{"formula": "rock-salt LiCl", "sg": "Fm-3m, cubic", "case": "+1.6% [001] uniaxial strain, lateral dimensions fixed", "xc": "PBE", "calculated Eg (direct) [eV]": 6.139, "lab value": "unstrained LiCl (Fm-3m): band gap 9.4 eV"}
{"formula": "TaO2F", "sg": "P42/mmc", "case": "at 4.5 GPa", "xc": "revPBE", "calculated Eg (direct) [eV]": 2.582, "lab value": "TaO2F (perovskite-type with empty A site, Pm-3m) at ambient pressure: band gap 4.1 eV (powder, diffuse reflectance)"}
{"formula": "ordered Hf0.5Zr0.5S2", "sg": "P-3m1, trigonal", "case": "pressure: 4 GPa", "xc": "PBE0@PBE", "calculated Eg (direct) [eV]": 2.909}
{"formula": "anatase TiO2", "sg": "I41/amd", "case": "-1% biaxial strain in the (110) plane", "xc": "GW (G0W0@PBE)", "calculated Eg (direct) [eV]": 3.924, "lab value": "unstrained TiO2 (anatase, I41/amd): smallest direct gap 3.5 eV"}
{"formula": "ordered Ge0.125Si0.875", "sg": "R3m, rhombohedral", "xc": "PBEsol", "calculated Eg (direct) [eV]": 1.299}
{"formula": "LuGaAl2O6", "sg": "R3", "case": "-1.2% biaxial strain in the (10-10) plane", "xc": "HSE06@PBE", "calculated Eg (direct) [eV]": 5.835}
{"formula": "NaTlO2", "sg": "R-3m, rhombohedral", "xc": "HSE06@PBE", "calculated Eg (direct) [eV]": 1.877}
{"formula": "CaO", "case": "pressure: 9 GPa", "xc": "GW (G0W0@PBE)", "calculated Eg (direct) [eV]": 6.349, "lab value": "CaO (NaCl type, Fm-3m) at ambient pressure: smallest direct gap 6.88 eV (single crystal, 2 K, direct gap at X point)"}
{"formula": "Cu2PbO2", "sg": "C2/c, monoclinic", "case": "-1.5% biaxial strain parallel to (010)", "xc": "PBE", "calculated Eg (direct) [eV]": 0.828, "lab value": "unstrained Cu2PbO2 (C2/c): band gap 1.7 eV (powder, optical measurement)"}
{"formula": "In2SeS", "case": "sheet", "xc": "HSE06@PBE", "calculated Eg (direct) [eV]": 2.813}
{"formula": "InAlSe3", "sg": "R-3, rhombohedral", "case": "constrained to the InAlS3 lattice", "xc": "WC", "calculated Eg (direct) [eV]": 1.401}
{"formula": "ordered Sc0.8In0.2N", "sg": "Immm, orthorhombic", "xc": "HSE03", "calculated Eg (direct) [eV]": 1.711}
{"formula": "TiGeO4", "sg": "Cmmm, orthorhombic", "xc": "PBE", "calculated Eg (direct) [eV]": 1.198}
{"formula": "MgZn3O4", "sg": "Pm", "xc": "r2SCAN", "calculated Eg (direct) [eV]": 1.626, "lab value": "Mg0.25Zn0.75O (alloy, wurtzite, P63mc): band gap 3.8 eV (film, 300 K, optical absorption)"}
{"formula": "HfSnS4", "sg": "P-3m1, trigonal", "case": "+2.4% biaxial strain parallel to (0001)", "xc": "LDA", "calculated Eg (direct) [eV]": 1.512}
{"formula": "Cs2Cd2Sb2SeS5", "sg": "Cm", "xc": "PBE+D3(BJ)", "calculated Eg (direct) [eV]": 1.343}
{"formula": "CSiO4", "sg": "Imm2, orthorhombic", "xc": "r2SCAN", "calculated Eg (direct) [eV]": 6.092}
{"formula": "K2PtCl6", "sg": "Fm-3m", "case": "on the lattice of K2PtBr6", "xc": "HSE06", "calculated Eg (direct) [eV]": 3.482}
{"formula": "Cs2PbSnI6", "sg": "P4/m, tetragonal", "xc": "mBJ", "calculated Eg (direct) [eV]": 1.216, "lab value": "Cs2PbSnI6 (alloy, Pnma): band gap 1.35 eV (film, optical absorption onset)"}
{"formula": "ordered SnSe0.5S1.5", "case": "2D sheet, +0.75% in-plane biaxial strain", "xc": "HSE06@PBE", "calculated Eg (direct) [eV]": 1.988}
{"formula": "KBe2BO3F2", "sg": "R32", "case": "at 5 GPa", "xc": "PBEsol", "calculated Eg (direct) [eV]": 7.157}
{"formula": "Ca3GeS", "sg": "Imma, orthorhombic", "case": "ε_[010] = -1.5%, uniaxial", "xc": "r2SCAN", "calculated Eg (direct) [eV]": 0.879}
{"formula": "ordered Sn0.5Si0.5O2", "sg": "C2, monoclinic", "xc": "PBEsol", "calculated Eg (direct) [eV]": 2.576}
{"formula": "Ge2O3H2", "sg": "R-3, rhombohedral", "case": "+2.25% [11-20]/[1-100] shear strain", "xc": "rev-vdW-DF2", "calculated Eg (direct) [eV]": 4.506}
{"formula": "RbCaBr2I", "sg": "Pmma, orthorhombic", "case": "ε_[001] = +1.2%, uniaxial", "xc": "LDA", "calculated Eg (direct) [eV]": 3.121}
{"formula": "tetragonal perovskite KNbO3", "case": "ε_[110] = -1.5%, uniaxial", "xc": "r2SCAN", "calculated Eg (direct) [eV]": 2.873}
{"formula": "LaScTe3", "sg": "P3m1, trigonal", "case": "constrained to the LaAlTe3 lattice", "xc": "B3PW91", "calculated Eg (direct) [eV]": 2.092}
{"formula": "ordered Ba0.5Sr0.5HfO3", "sg": "P4/mmm, tetragonal", "xc": "GW (G0W0@PBE)", "calculated Eg (direct) [eV]": 5.474}
{"formula": "ordered Sn0.75Ge0.25O2", "sg": "I-42m, tetragonal", "xc": "HSE06@PBE", "calculated Eg (direct) [eV]": 2.282}
{"formula": "ordered TlCl0.5Br0.5", "sg": "P4/mmm, tetragonal", "xc": "LDA", "calculated Eg (direct) [eV]": 1.490}
{"formula": "Au2PbS3", "sg": "Cc", "case": "-0.5% uniaxial strain along [010]", "xc": "HSE06@PBE", "calculated Eg (direct) [eV]": 0.869}
{"formula": "Ca2PF", "sg": "R-3m, rhombohedral", "xc": "HSE06@PBE", "calculated Eg (direct) [eV]": 1.813}